Computed values

When FeSO4·H2O (C2/c) is measured, the volume is 10.12 Å³/atom (diffraction). When kieserite-type FeSO4·H2O is calculated with PBE+D3 (remark: D3 may have made this false), the atomic volume is 10.2 Å3/atom.
We ran HSE06+D3 on Nd2Zr2O7 (neodymium zirconate) (Fd-3m) (remark: 4f levels left out) and found that its calculated bandgap energy is 5.19 eV.